First-principles data

Within HSE06, SnS3 in P4/mmm (remark: doubtful) is found to have a N(E) within ~0.2 eV of EF of 0.423 states/eV per atom and an average vF of 9.392 10⁵ m/s.

Within PBEsol, Ca2 Cu1 Pd1 in Fm-3m is found to have a second-order elastic constant C44 of 28.07 GPa, a direction-averaged Drude plasma frequency of 5.671 eV, a direction-averaged resistivity scaling figure of merit (ρ0λ) of 12.14 10⁻¹⁶ Ω m², a VRH Poisson's ratio of 0.295, a polycrystalline longitudinal sound velocity of 4.180 km s⁻¹ and a vt (polycrystal) of 2.254 km s⁻¹.

When In0.5Al0.5P (zincblende random alloy, F-43m) is measured, the smallest direct gap is 2.6 eV (film, low-temperature optical absorption). Al1 In1 P2 in P-4m2 ((100)-plane biaxial strain: -3%) was studied in r²SCANh, where its calculated bandgap energy equals 1.77 eV.

Sn2Ge3S2Te3 in Cm (+0.5% uniaxial strain along [100]) was studied in PET-MAD-S 1.6 (machine-learned potential), where its wavenumber of the lowest-lying optical phonon at the Brillouin zone centre (negative if imaginary) equals 37.29 cm^-1.

Within PBEsol, Co1 Mn1 Ta4 in I422 is found to have a bulk modulus B of 233 GPa.

Within PBEsol, GaB3Sb2As2 in Cm (-1% uniaxial strain along [010]) is found to have a wavenumber of the lowest-lying optical phonon at the Brillouin zone centre (negative if imaginary) of 42.41 cm^-1.

Within PBEsol, Ag1 Bi1 Br3 Cl3 Fr2 in Fmm2 is found to have an ε∞ (isotropic average) of 5.029 and a zero-frequency electronic refractive index (directional average) of 2.243.

Within PET-MAD-S 1.6 (machine-learned potential), Na2 S4 Sn1 Th1 in P2/m is found to have a volume per atom of 24.4 A^3/atom.